We ran r²SCAN+U+rVV10 on monoclinic CuAs2O6 in C2/m and found that its volume is 10 Å³/atom. We ran r²SCAN+rVV10 on CdAlSbTe in R3m and found that its bulk modulus is 49 GPa. When MgSiO3 in P-1 is calculated with r2SCAN meta-GGA, the energy of formation is -3.0 eV/atom. When MgSiO3 (enstatite, Pbca) is measured, the formation enthalpy is -1548.9 kJ/mol, or -3.2107 eV/atom (298 K). We ran r²SCAN+rVV10 on Ba2SnS4 in P21/c and found that its energy of formation is -1.7 eV/atom. When alpha-triberyllium dinitride is calculated with a learned potential, harmonic, on a structure that the potential relaxed and DFT didn't, the lowest optical phonon at Γ (negative if imaginary) by a learned potential is 402 cm⁻¹, the highest phonon at Γ without the LO shift by a learned potential is 1018 cm⁻¹, the lowest phonon among the waves that double the cell (negative if imaginary) by a learned potential is 232 cm⁻¹, the most imaginary phonon (negative, or 0 if there is none) by a learned potential is 0 cm⁻¹, the top of the phonon spectrum by a learned potential is 1115 cm⁻¹ and the mean phonon frequency by a learned potential is 645 cm⁻¹. When trigonal ordered CdTe0.8Se0.2 in P3m1 is calculated with r²SCAN+rVV10, the volume is 33 Å³/atom. We ran r²SCAN+U on monoclinic La2Ni2O5 in C2/c and found that its volume is 13 Å³/atom. We ran HSE06 hybrid DFT on CaLa2Se4 in I-42d and found that its calculated least direct gap is 2.61 eV, its density is 5.71 g/cm³ and its energy above competing phases is 12 meV/atom. When trigonal Cd2MnI6 in P-31m is calculated with r2SCAN meta-GGA, the magnetisation μ0M in r2SCAN is 0.00 T. When the (021) surface of Sc3Ni3Ga in Cmcm (no spin) is calculated with r2SCAN meta-GGA, the work function is 3.2 eV. We ran the RPA on a reaction (on r²SCAN's orbitals, with some energies from r²SCAN) on trigonal MnTi2S6 in P-3m1 (remark: from its rivals) and found that its mean voltage with Li down to 0.05 V by the RPA is 1.49 V. We ran r2SCAN meta-GGA on Ra3SrN2F2 in Cm and found that its shear modulus is 19 GPa and its Young's modulus is 50 GPa. When pyrite-type zinc diselenide is calculated with derived from G0W0@HSE06, the widening of HSE06's gap by G0W0 is 0.27 eV. We ran HSE06 hybrid DFT on monoclinic SrLaMnSbO6 in Pc and found that its calculated least direct gap is 3.25 eV. We ran r²SCAN+U on BiCrO3 in Pnma and found that its calculated least direct gap is 2.71 eV. We ran r2SCAN meta-GGA on triclinic SrCaAl2Si2N6 in P1 and found that its net moment is 0.0 μB/atom. When chalcopyrite MgSiP2 in I-42d is calculated with DFT-LDA, the calculated band gap is 1.1 eV. As measured, it has a band gap of 2.34 eV (chalcopyrite, UV-vis-NIR transmittance). We ran diffusion Monte Carlo on cohesion (with LDA's fixed nodes, against r²SCAN) on monoclinic Sr2(CN2)Br2 in C2/m and found that its correction by diffusion Monte Carlo to the cohesive energy is 0.02 eV per atom. When orthorhombic FeSeO4 (ferrous selenate) in Cmcm is calculated with HSE06 hybrid DFT, the calculated band gap is 2.8 eV. When L10 CoPt in P4/mmm is calculated with r2SCAN meta-GGA, the largest atomic moment is 2.20 μB, the magnetisation is 1.07 T, the size of the spin polarisation at Fermi level is 59 % and the lead of parallel spins over the best other order is 25 meV per magnetic atom. Experiment gives it an ordered moment of 1.7 μB (for Co, on a powder) and a net moment of 1.2 μB/atom. We ran r2SCAN meta-GGA on orthorhombic La3NiGe2 in Pnma and found that its volume is 26 Å³/atom. We ran r2SCAN meta-GGA on rhombohedral ZnRhF6 in R-3 and found that its magnetisation μ0M in r2SCAN is 0.12 T. We ran r2SCAN meta-GGA on the (001) surface of CaAu3Si in P4/nmm and found that its surface energy is 0.9 J/m2. When a (11-3)-oriented monoclinic Sc2Ti3Si4 surface in P21/c is calculated with r2SCAN meta-GGA, the work function is 3.8 eV. We ran HSE06 hybrid DFT on monoclinic BiMo2O7(O3) in P21/m and found that its calculated band gap is 3.2 eV. We ran r²SCAN+rVV10 on monoclinic ScAs3Te6 in P21/m and found that its volume is 29 Å³/atom. We ran r²SCAN+rVV10 on MgCdSe2 in P-4m2 and found that its energy of formation is -1.1 eV/atom. When zinc-blende ZnS is calculated with r²SCANh, the net moment is 0.0 μB/atom. We ran r2SCAN meta-GGA on a (001)-oriented triclinic TiV5 surface in P-1 and found that its surface energy is 2.4 J/m2. When a (111)-oriented cubic PdGa2 surface in Fm-3m is calculated with r2SCAN meta-GGA, the work function is 4.3 eV. When cubic ReTeS in F-43m is calculated with G0W0@HSE06 with spin-orbit coupling, the inversion energy by G0W0 (negative if inverted) is 1.06 eV and the margin of the class by G0W0 is 1.06 eV. When cubic ZrNi4Sn in F-43m is calculated with r2SCAN meta-GGA, the largest atomic moment is 0.21 μB, the magnetisation is 0.09 T, the size of the spin polarisation at Fermi level is 24 % and the lead of parallel spins over the best other order is 5 meV per magnetic atom.